First-principles data

Calculations on the (110) surface of MnCo3Ga4 (space group P4/mmm) (5.9 Å film) with HSEsol yield a calculated band gap E_g of 0.00 eV. With r²SCAN, we obtain for the (010) surface of Li2ZrO3 (space group Cmmm) (19.0 Å film) a calculated band gap E_g of 4.12 eV. Experimentally, bulk Li2ZrO3 (C2/c) has a smallest direct gap of 5.5 eV (powder, UV-vis diffuse reflectance). With HSE06, we obtain for a sheet of ScGe2Sb3Te8 (space group Cm) (1 layer) a calculated band gap E_g of 0.23 eV. With HSE06, we obtain for Zr4GaSi (space group I422) a calculated band gap E_g of 0.00 eV. With GW (G0W0@r²SCAN), we obtain for a (0001) slab of trilithium arsenide (space group P6₃/mmc, #194) (film 15.6 angstroms in thickness) a calculated band gap E_g of 2.08 eV. Calculations on a (100) slab of Ag₂Ca₃F₈ (space group P2/m, #10) (film 13.3 angstroms in thickness) with HSE06 yield a calculated band gap E_g of 3.76 eV. With vdW-DF2, we obtain for TiFe2Si (space group Fm-3m) a calculated band gap E_g of 0.38 eV. Measurements on TiFe2Si (full Heusler L2_1, Fm-3m) find a band gap of 0.4 eV (film, 300 K, optical absorption). With HSE06, we obtain for a (110) slab of CrFeSi (space group F4̄3m, #216) (film 9.4 angstroms in thickness) a calculated band gap E_g of 0.00 eV. With HSE06, we obtain for a (010) slab of Nb₃TaTi₂ (space group P1̄, #2) (film 10.7 angstroms in thickness) a calculated band gap E_g of 0.00 eV. With AM05, we obtain for a (101) slab of Cu₂V (space group I4/mmm, #139) (film 9.8 angstroms in thickness) a calculated band gap E_g of 0.00 eV. With HSE12, we obtain for Au₄Pd₃Y (space group I4/mmm, #139) a calculated band gap E_g of 0.00 eV. With HSE06, we obtain for a (010) slab of AlBN₂ (space group Pc, #7) (film 5.6 angstroms in thickness) a calculated band gap E_g of 3.80 eV. With r²SCAN, we obtain for a (100) slab of C₂Ge₃Si₃Sn₂ (space group I4̄m2, #119) (film 3.7 angstroms in thickness) a calculated band gap E_g of 0.00 eV. With HSE06, we obtain for AlNb₂W₅ (space group Pm, #6) a calculated band gap E_g of 0.00 eV. Calculations on Sr2BiSbO6 (space group R3) with HSE06 yield a calculated band gap E_g of 4.10 eV. Calculations on PdSi₂ (space group Pnnm, #58) with PBEsol yield a calculated band gap E_g of 0.00 eV. Calculations on Pd₂S₂Y₇ (space group Imm2, #44) with HISS yield a calculated band gap E_g of 0.00 eV. With HISS, we obtain for a (010) slab of O₅TiW (space group Cm, #8) (film 5.7 angstroms in thickness) a calculated band gap E_g of 3.61 eV. With HLE16, we obtain for Cd₂S₂Se₂Sn (space group P1, #1) a calculated band gap E_g of 1.93 eV. With HSE06, we obtain for a (001) slab of NZr₂ (space group I4₁/amd, #141) (film 4.8 angstroms in thickness) a calculated band gap E_g of 0.00 eV. Calculations on a (110) slab of InIr₈ (space group I4/mmm, #139) (film 11.6 angstroms in thickness) with PBEsol yield a calculated band gap E_g of 0.00 eV. Calculations on a (110) slab of AuGa₂LaPt (space group P4/nmm, #129) (film 8.7 angstroms in thickness) with HSE06 yield a calculated band gap E_g of 0.00 eV. With MS-PBEl, we obtain for Ta2NbSe3 (space group R32) a calculated band gap E_g of 0.00 eV. Calculations on a (112̄0) slab of FeIO₆Sr (space group P312, #149) (film 10.4 angstroms in thickness) with PBEsol (remark: not the ground state; doubtful: two programs disagree under PBEsol) yield a calculated band gap E_g of 0.36 eV.